First-principles data

According to r2SCAN+rVV10, AgNb2PS10 (C2/c) has a calculated direct band gap of 1.55 eV. At the r2SCAN+rVV10 level, C6H5Ag2BrO5S (P2_1/c, #14) shows a calculated direct band gap of 2.76 eV. Measurements on CuGeO3 (R-3) find a band gap of 3.47 eV (dehydrated dioptase type, powder, 300 K, UV-VIS reflectance). According to r²SCAN, CuGeO3 (copper germanate) (R-3, #148) has a calculated direct band gap of 1.78 eV. At the r2SCAN+rVV10 level, Li2C2O2N8·4H2O (P-1) shows a calculated direct band gap of 3.72 eV. In the lab, Ag2In2SiSe6 (Cc) shows an optical gap of 1.72 eV (single crystal, 200 K). At the r2SCAN+rVV10 level, Ag2In2SiSe6 (Cc, #9) shows a calculated direct band gap of 0.85 eV. According to r²SCAN, CaSi2O5 (P-1, #2) has a calculated direct band gap of 6.08 eV. According to r²SCAN, monoclinic perovskite bismuth scandate has a calculated direct band gap of 3.38 eV and a calculated band gap with SOC of 2.95 eV. At the r2SCAN+rVV10 level, sulvanite-type Cu3NbTe4 shows a calculated direct band gap of 1.55 eV and a calculated band gap with SOC of 0.99 eV.